DFT (PBEsol) predicts that ScAlN2 in P-4m2, tetragonal (+0.75% isotropic strain within the (100) plane) has a calculated Eg of 2.1 eV.
MS2 gives GaAs ((001) plane strained biaxially by -4.5%, remaining dimensions unchanged) an E(ε) − E(0) of 55.38 meV atom⁻¹ and an average in-plane stress (σxx + σyy)/2 (tensile > 0) of -9.855 GPa.
PET-MAD-S 1.6 (machine-learned potential) predicts that zinc-blende InP in F-43m (-2.4% uniaxial strain along [110]) has an E(ε) − E(0) of 4.240 meV atom⁻¹ and a longitudinal stress in uniaxial tension (+) or compression (−) of -2.126 GPa.
In the lab, Y (P63/mmc) shows a volume of 33.18 Å³/atom (diffraction). DFT (r2SCAN) gives hcp Y in P63/mmc a cell volume per atom of 33 Å^3/atom.